NbV3Te8 (#166) was studied in rVV10, where its volume equals 27.4 Å³ per atom. Ti3ZnAl (#63) was studied in DFT-PBEsol, where its volume equals 15.6 Å³ per atom. AlHfNbO6 (P42nm) was studied in DFT-HSE06, where its volume equals 11.0 Å³ per atom. In experiments on BaSnO3 (Pm-3m), the volume is 13.87 Å³/atom (diffraction). Within DFT-PBEsol, cubic BaSnO3 (Pm-3m) is found to have a volume of 14.0 Å³ per atom. Within DFT-PBEsol, TaNb2MoW2 (#12) is found to have a volume of 16.4 Å³ per atom. Within GFN1-xTB (tight binding), Al2InGaP3Sb (#38) is found to have a volume of 23.4 Å³ per atom. SnSiS2Te2 (#4) was studied in rev-vdW-DF2, where its volume equals 31.2 Å³ per atom. Within PET-MAD-S 1.6 (machine-learned potential), Sr2SnTe3 (#15) is found to have a volume of 35.9 Å³ per atom. Measurements on AgI (P63mc) find a volume of 34.03 Å³/atom (diffraction). Within MACE-MPA-0+D3(BJ) (machine-learned potential), beta-AgI (P63mc) is found to have a volume of 34.5 Å³ per atom. Within DFT-r2SCAN, Ru3Ta3Ni2 (#99) is found to have a volume of 14.5 Å³ per atom. Ca3Mg6Sb2PAs3 (P31m) was studied in PET-OMAD-S+D3(BJ) (machine-learned potential), where its volume equals 23.1 Å³ per atom. ScRhAu2 (#119) was studied in DFT-PBEsol, where its volume equals 16.3 Å³ per atom. Within DFT-PBEsol, LiSbF6 (lithium hexafluoroantimonate) (#148) is found to have a volume of 13.7 Å³ per atom. PdFeCu3Ni2 (#1) was studied in DFT-r2SCAN, where its volume equals 11.8 Å³ per atom. Within SevenNet-l3i5 (machine-learned potential), MoCoRhCu (#119) is found to have a volume of 12.9 Å³ per atom. LaIr2In2 (#139) was studied in DFT-r2SCAN, where its volume equals 22.1 Å³ per atom.